Computed values

| compound | space group | case | theory | result | expt. |
|---|---|---|---|---|---|
| LiSbS2 | P4/mmm | - | MACE-MPA-0 (machine-learned potential) | V/N 20.0 A^3/atom | - |
| LaNbO4 | P-4m2 | with the lattice vectors of LuNbO4 | HSE06@PBE | calculated direct gap E_g,dir 2.849 eV | unstrained LaNbO4 (monoclinic fergusonite, C2/c): band gap 4.35 eV (powder, UV-vis diffuse reflectance) |